DFT results

Experiment gives GeO2 (P42/mnm) a volume of 9.23 Å³/atom (diffraction).
Q: What does SevenNet-l3i5+D3(BJ) (machine-learned potential) give for β-quartz germanium(IV) oxide in P6$_2$22, No. 180?
A: The average volume per atom is 16.5 Å3/atom.

Q: What does DFT-LDA give for Li$_2$BaTa$_2$O$_7$ in I4/mmm, No. 139 (at the lattice parameters of Li$_2$SrTa$_2$O$_7$)?
A: The computed direct band gap is 2.503 eV.

Q: What does DFT (PBEsol) give for a sheet of GeSb2STe3 (+3% uniaxial strain in its plane, at right angles to a shortest lattice vector) (remark: doubtful)?
A: The E$_{vac}$ − E$_{CBM}$ is 4.73 eV.

Experimentally, LiNbO3 (R3c) has an optical gap of 3.91 eV (UV absorption edge at an absorption coefficient of 20 cm-1).
Task: estimate the HSE06@PBE result for lithium metaniobate (LiNbO$_3$) in P4/mbm, No. 127.
Answer: computed bandgap energy 3.67 eV